{"formula": "RbO3Cl", "sg": "R3m", "xc": "DFT (PBE)", "a [Å]": 6.064, "mass density [g/cm3]": 2.863, "nearest-neighbor distance averaged over all atoms [Å]": 1.820, "average distance d_avg from Rb to the 9 nearest atoms [Å]": 3.132, "expt.": "a = 6.089, c = 8.174 Å (298 K, X-ray powder diffraction), density 3.184 g/cm³ (293 K)"}
{"formula": "magnesium metasilicate (MgSiO3)", "case": "(001)-cut slab, approx. thickness 7 Å, Se instead of the outermost O", "xc": "r2SCAN meta-GGA", "CBM depth below vacuum [eV]": 3.7}
{"formula": "low cristobalite (silicon(IV) oxide)", "case": "Sn_Si center, 1 of 8 replaced", "xc": "DFT (PBE)", "remark": "doubtful: it includes the strain energy of another functional's geometry", "energy of substitution [eV]": 5.0}
{"formula": "ordered In0.5Al0.5Te", "sg": "P-6m2", "xc": "r2SCAN+rVV10", "remark": "doubtful: it includes the strain energy of another functional's geometry", "E_form [eV atom⁻¹]": -0.4}
{"formula": "ordered Sc0.5In0.5N", "sg": "Pmmn", "xc": "DFT-LDA", "harmonic mean of the directional hole effective masses [m_e]": 0.556, "Hill shear modulus [GPa]": 120.8, "Hill-averaged Young's modulus [GPa]": 303.6, "Poisson's ratio from the Hill-averaged bulk and shear moduli": 0.257, "polycrystalline longitudinal sound velocity [km s⁻¹]": 7.414, "transverse acoustic velocity v_T in polycrystalline form [km s⁻¹]": 4.239}
{"formula": "2H-copper scandium oxide", "sg": "P63/mmc", "case": "(11-20) face, 8.0 Å thick", "xc": "DFT (PBEsol)", "nearest-neighbor distance averaged over all atoms [Å]": 1.873, "slab thickness d between the centres of the outermost atoms [Å]": 6.286, "shortest nearest-neighbor distance [Å]": 1.807}
{"formula": "SnHfGeSiO8", "sg": "Pm", "xc": "DFT (PBEsol)", "calculated VBM–CBM gap [eV]": 2.0}
{"formula": "intermetallic PtNi6", "sg": "C2/m", "xc": "DFT (PBEsol)", "magnetic moment per atom [μ_B/atom]": 0.6}
{"formula": "ordered In0.5Ga0.5N", "sg": "Cm", "case": "(010) face, 5.0 Å thick", "xc": "vdW-DF2", "remark": "doubtful: it includes the strain energy of another functional's geometry", "γ_surf [J/m²]": 1.4}
{"formula": "beta-trisilicon tetranitride", "case": "(0001) face, 4.4 Å thick", "xc": "revPBE+D3(BJ)", "remark": "doubtful: it includes the strain energy of another functional's geometry", "γ_surf [J/m²]": 3.3, "expt.": "Si3N4 (phase not stated): mean surface energy 1.8 J/m² (clean powder)"}
{"formula": "bismuth iron aluminum oxide (Bi2FeAlO6)", "sg": "R3", "case": "Sn_Bi center (site 2 of 2), 1 of 6 replaced", "xc": "revTPSS", "calculated maximum gap around the Fermi energy [eV]": 1.129, "calculated energy of the lowest unoccupied state relative to the highest occupied state [eV]": 0.022}
{"formula": "ordered Sc0.5Al0.5N", "sg": "R-3m", "case": "(10-10) face, 5.3 Å thick", "xc": "HSE06 hybrid DFT", "calculated minimum direct energy gap [eV]": 1.317}
{"formula": "AuCu3-type ScIn3", "sg": "Pm-3m", "case": "neutral O interstitial, 32-atom cell, In-rich", "xc": "SevenNet-0 (machine-learned potential)", "formation enthalpy [eV]": -3.1}
{"formula": "BaSrHfTiO6", "sg": "Pmmm", "xc": "DFT (PBE)", "remark": "doubtful: the cell and its end members may not have kept one structure", "alloy formation enthalpy from the Cmmm parent compounds BaSrHf2O6 and BaSrTi2O6 [meV atom⁻¹]": 11.51}
{"formula": "strontium calcium titanium oxide (SrCaTi2O6)", "sg": "I-42m", "case": "Ba_Sr center, 1 of 4 replaced", "xc": "r2SCAN meta-GGA", "energy of substitution [eV]": 0.5}
{"formula": "half-Heusler titanium cobalt antimonide", "sg": "F-43m", "case": "(110) face, 6.2 Å thick", "xc": "DFT (PBEsol)", "remark": "doubtful: it includes the strain energy of another functional's geometry", "γ_surf [J/m²]": 2.2}
{"formula": "MoSTe", "sg": "Cm", "xc": "PET-OMAD-S+D3(BJ) (machine-learned potential)", "volume per atom [Å^3/atom]": 20}
{"formula": "MnSn2", "sg": "I4/mcm", "xc": "DFT-LDA", "magnetic moment per atom [μ_B/atom]": 0.6}
{"formula": "ZrTi2N3", "sg": "Immm", "case": "(001) surface, 9.3 Å film", "xc": "DFT (PBE)", "N(E) within ~0.2 eV of E_F [states/eV per atom]": 0.370}
{"formula": "Zn2CdSSe2", "sg": "P1", "xc": "MACE-MPA-0 (machine-learned potential)", "B_0 [GPa]": 53}
{"formula": "molybdenum tin silicide (MoSnSi)", "sg": "P3212", "case": "(0001) face, 11.7 Å thick", "xc": "r2SCAN meta-GGA", "calculated VBM–CBM gap [eV]": 0.0}
{"formula": "ordered Ga0.25Al0.75N", "sg": "P3m1", "case": "Fe_Ga center, 1 of 4 replaced", "xc": "HSE03", "calculated maximum gap around the Fermi energy [eV]": 2.851, "calculated energy of the lowest unoccupied state relative to the highest occupied state [eV]": 2.851, "total spin magnetic moment of the cell [Bohr magnetons]": 5, "largest single-site spin moment (m_max) [Bohr magnetons]": 4.004, "expt.": "Ga0.25Al0.75N (alloy, wurtzite, P63mc): band gap 5.25 eV (film, 300 K, deep-UV photoluminescence)"}
{"formula": "lanthanum scandium indium oxide (La2ScInO6)", "sg": "P21/c", "xc": "r2SCAN meta-GGA", "harmonic mean of the directional hole effective masses [m_e]": 1.176}
{"formula": "rutile vanadium(IV) oxide", "sg": "P42/mnm", "case": "(001) face, 7.0 Å thick", "xc": "r2SCAN meta-GGA", "remark": "doubtful", "electron work function [eV]": 4.7, "expt.": "VO2 (P21/c): work function 4.81 eV"}
{"formula": "ordered Nb3Al0.5Ga0.5", "sg": "Pm-3", "case": "Al_Nb^{0} center, simulation box of 32 atoms", "xc": "AM05", "N(E) within ~0.4 eV of E_F [states/eV per atom]": 1.042}
{"formula": "tantalum digermanide (TaGe2)", "sg": "P6222", "case": "(0001) face, 11.4 Å thick", "xc": "vdW-DF-cx", "N(E) within ~0.2 eV of E_F [states/eV per atom]": 0.627}
{"formula": "cadmium manganese sulfide (CdMnS2)", "sg": "R3m", "case": "In_Mn center, 25% In-doped", "xc": "RPBE+U", "remark": "doubtful: the moment doesn't fit the electron count, so bands are partly filled on this k-mesh", "total spin magnetic moment of the cell [Bohr magnetons]": 14.31, "largest single-site spin moment (m_max) [Bohr magnetons]": 4.487}
{"formula": "AgCrTe2", "sg": "R3m", "case": "neutral C interstitial, 28-atom cell", "xc": "DFT (PBE)", "displacement d_max of the most displaced host atom [Å]": 2.635}
{"formula": "tetragonal hafnium(IV) oxide", "case": "(100) face, 8.9 Å thick", "xc": "r2SCAN meta-GGA", "calculated VBM–CBM gap [eV]": 3.8, "expt.": "bulk HfO2 (amorphous): band gap 5.7 eV (electron energy loss spectroscopy)"}
{"formula": "hexagonal LaCl3", "sg": "P63/m", "case": "neutral La vacancy, 24-atom cell, La-rich", "xc": "r2SCAN meta-GGA", "formation enthalpy [eV]": 14.2}
{"formula": "TiSi3C4", "sg": "P3m1", "case": "(11-20) surface, 7.8 Å film", "xc": "DFT (PBEsol)", "valence band maximum below the vacuum level [eV]": 4.9}
{"formula": "GaAl5PSb4As", "sg": "Pm", "xc": "HSE06@PBE", "calculated VBM–CBM gap [eV]": 1.1}